Simulation summary

* InAl5P6 in R3: GFN1-xTB (tight binding) mean atomic volume 22.3 Å3/atom
* titanium monoselenide in #221: DFT-PBEsol mean atomic volume 15.7 Å3/atom [lab value: TiSe (P63/mmc): volume 17.06 Å³/atom (diffraction)]
* Al$_{6}$Ga$_{3}$Hf$_{2}$Zr in #69: DFT-PBEsol mean atomic volume 17.0 Å3/atom
* MoSiZr in #69: r2SCAN+SOC mean atomic volume 16.4 Å3/atom
* Pd$_{3}$Ti$_{4}$W in #123: DFT-HSE06 mean atomic volume 15.6 Å3/atom
* Zr2PbGeS6Se2 in Cm: optB86b-vdW mean atomic volume 23.5 Å3/atom
* Au2AgCu in Immm: DFT-HSE06 mean atomic volume 16.3 Å3/atom
* FeGa$_{5}$Hf in #123, under uniaxial strain of -2.4% in the [100] direction: MS-B86bl mean atomic volume 15.6 Å3/atom
* ordered Ba$_{0.5}$Sr$_{0.5}$AgP in #164: PET-OMAD-S (machine-learned potential) mean atomic volume 23.8 Å3/atom
* Hf$_{2}$RhTi in #123: r2SCAN-L mean atomic volume 18.4 Å3/atom
* ordered CdSnAsP$_{0.5}$Sb$_{0.5}$ in #5: optB88-vdW mean atomic volume 30.0 Å3/atom
* ordered PbS$_{0.4}$Se$_{0.6}$ in #139, +3% equibiaxial strain in (001): DFT-HSE06 mean atomic volume 29.8 Å3/atom
* CuLiZr$_{4}$ in #65: DFT-PBEsol mean atomic volume 19.1 Å3/atom
* AuBa$_{2}$P$_{2}$Pd in #38: PET-OMat-S (machine-learned potential) mean atomic volume 25.7 Å3/atom
* Cu$_{3}$GaNiZr in #160: DFT-HSE06 mean atomic volume 13.6 Å3/atom
* AuIrV$_{6}$ in #200: DFT (LDA) mean atomic volume 13.3 Å3/atom
* HP1-SiS2 in P21/c: HSE06+D3 mean atomic volume 23.9 Å3/atom [lab value: SiS2 (I-42d): volume 21.34 Å³/atom (diffraction)]
* ordered Ga$_{1.5}$Al$_{0.5}$PBi in #156: WC mean atomic volume 25.9 Å3/atom
* AsGaIn$_{2}$P$_{2}$ in #119, +1.5% equibiaxial strain in (001): DFT-r2SCAN mean atomic volume 25.0 Å3/atom
* ordered MgSn$_{0.5}$Si$_{0.5}$N$_{2}$ in #121, under 5 GPa pressure: r2SCAN-L mean atomic volume 11.7 Å3/atom
* full-Heusler AuBa$_{2}$Sb, +4.5% equibiaxial strain in (001): rSCAN mean atomic volume 38.3 Å3/atom
* ordered AlP$_{0.4}$As$_{0.6}$ in #119, under 6 GPa pressure: DFT (LDA) mean atomic volume 20.0 Å3/atom
* ordered InTe$_{0.5}$Se$_{0.5}$ in #1: r2SCAN+D3(BJ) mean atomic volume 30.0 Å3/atom
* Ru$_{3}$Si$_{2}$W in #123: DFT-r2SCAN mean atomic volume 13.1 Å3/atom
* rocksalt cadmium oxide, under uniaxial strain of -2.4% in the [001] direction: DFT-HSE06 mean atomic volume 12.9 Å3/atom [lab value: unstrained CdO (Fm-3m): volume 12.95 Å³/atom (diffraction)]
* BeO$_{4}$Zn$_{3}$ in #115: r2SCAN+D3(BJ) mean atomic volume 10.3 Å3/atom
* Ca4S3Se in P4/mmm, at 1.5 GPa: WC mean atomic volume 22.6 Å3/atom
* AuBaGe$_{3}$ in #107: MS-B86bl mean atomic volume 22.6 Å3/atom
* ordered CuHgInTe$_{1.5}$S$_{1.5}$ in #1: r2SCAN+D4 mean atomic volume 26.8 Å3/atom
* AsIn$_{3}$Sb$_{2}$ in #119: DFT-PBEsol mean atomic volume 32.4 Å3/atom
* NiAs-type MgSe in P63/mmc: DFT-HSE06 mean atomic volume 20.4 Å3/atom
* HfPt3S8 in P-3m1, -3% biaxial strain in the (0001) plane: HSE06+D3(BJ) mean atomic volume 17.8 Å3/atom